Simulation summary

Formula & Symmetry & Case & Theory & Remark & Result & lab value \\
\hline
Cu2InGaO4 & P-3m1 & +1% uniaxial strain along [0001] & MACE-MPA-0 (machine-learned potential) & - & volume 13.0 Å³ per atom & - \\
Ge4SSe3 & Pm & -3% biaxial strain in the (001) plane & rev-vdW-DF2 & doubtful: the gap is so narrow that the bands may be crossed or inverted & calculated smallest direct gap 0.536 eV & - \\
PbGeMoO6 & P312 & - & rVV10 & - & formation energy -1.83 eV per atom & - \\
FeCo & Pm-3m & on the lattice of FePd & WC & - & density of states within about 0.2 eV of the Fermi level 0.663 states/eV per atom; mean Fermi velocity 3.722 10⁵ m/s; spin polarisation near the Fermi level -48.51 %; largest spin moment on one atom 3.025 μB & unstrained Fe0.5Co0.5 (alloy): ordered moment = 2.9 μB (for Fe, neutron diffraction) \\
1T-TiTe2 & P-3m1 & - & rev-vdW-DF2 & - & lowest optical phonon at the zone centre (negative if imaginary) 99.04 cm⁻¹ & - \\
Al3PtRu4NbTi & #38 & - & DFT-PBEsol & doubtful & density of states within about 0.2 eV of the Fermi level 0.245 states/eV per atom & - \\
ScLaB2O6 & #148 & -0.75% uniaxial strain along [11-20] & SCAN & - & energy relative to the unstrained cell 0.357 meV/atom; uniaxial stress, positive in tension -1.170 GPa & - \\
zinc-blende SiGe & - & at 4 GPa & PBEsol+D3(BJ) & - & volume 19.9 Å³ per atom & - \\
SnSi4C3Ge2 & #160 & - & WC & - & calculated band gap 0.00 eV & - \\
rutile magnesium fluoride & - & - & DFT-PBEsol & - & calculated smallest direct gap 6.879 eV & band gap = 12.0 eV \\
face-centered cubic silver & - & - & DFT-PBE & - & volume 18.0 Å³ per atom & volume = 16.87 Å³/atom (diffraction) \\
SnSrS3 & #62 & - & HSEsol & - & calculated band gap 1.45 eV & - \\
MoTaS2Te2 & #187 & - & PBE+D3(BJ) & - & density of states within about 0.2 eV of the Fermi level 0.586 states/eV per atom & - \\
Nb2Ti3N5 & #71 & +2% biaxial strain in the (001) plane & DFT-PBEsol & - & volume 10.0 Å³ per atom & - \\
CdHgBe2S4 & P3m1 & -1.5% uniaxial strain along [0001] & DFT-PBEsol & - & lowest optical phonon at the zone centre (negative if imaginary) 21.49 cm⁻¹ & - \\
HfSiC2 & #156 & +0.75% shear strain between [1-100] and [0001] & HSE06@PBE & - & calculated smallest direct gap 1.997 eV & - \\
V4ZrN5 & #71 & - & DFT-r2SCAN & - & density 6.416 g/cm³; mean distance to the nearest neighbour 2.042 Å; lattice constant a 2.990 Å; lattice constant b 4.220 Å; lattice constant c 14.98 Å; mean distance from the V site to its 6 nearest neighbours 2.102 Å & - \\
HfTaN & Pmn21 & Pmn21 order with 50% unlike pairs & LAK & doubtful: it includes the strain energy of another functional's geometry & energy relative to the Pm order with 50% unlike pairs -18.63 meV/atom & - \\
Zr2LaKO6 & #121 & +1.6% biaxial strain in the (001) plane, other dimensions held & DFT-PBEsol & - & calculated smallest direct gap 3.310 eV & - \\
ilmenite-type lithium tantalate & - & - & DFT-r2SCAN & doubtful & mean electron effective mass 2.89 electron masses & - \\
InGaN2 & P3m1 & +2% biaxial strain in the (0001) plane & DFT-PBEsol & - & volume 13.7 Å³ per atom & - \\
TiWO5 & Pmm2 & +1.6% uniaxial strain along [010] & DFT-r2SCAN & - & longest distance from Ti to its first shell of neighbours 1.813 Å; mean transverse strain -0.350 % & - \\
Sn8C7Ge & #156 & +0.8% biaxial strain in the (0001) plane & DFT-r2SCAN & - & density of states within about 0.4 eV of the Fermi level 0.115 states/eV per atom & - \\
Cu4Ru & #166 & on the lattice of NiCu4 & DFT-r2SCAN & - & density of states within about 0.2 eV of the Fermi level 0.584 states/eV per atom & - \\